antifluorite Rb2Se in Fm-3m was studied in r²SCAN, where its cell volume per atom equals 43.5 A^3/atom. In the lab, it shows a volume of 42.97 Å³/atom (diffraction).
Within HSE06@PBE, ordered InSe0.75S0.25 in P3m1 (+0.5% uniaxial strain along [1-100]) is found to have a calculated VBM–CBM gap of 0.99 eV.
NiMo in P-6m2 was studied in SevenNet-0 (machine-learned potential), where its E_f equals 0.01 eV atom⁻¹.
ordered PtGe0.25Si0.75 in Pm (+1.6% uniaxial strain along [010]) was studied in CHGNet 0.3.0 (machine-learned potential), where its strain energy equals 0.466 meV/atom and its σ (uniaxial, tension positive) equals 0.720 GPa.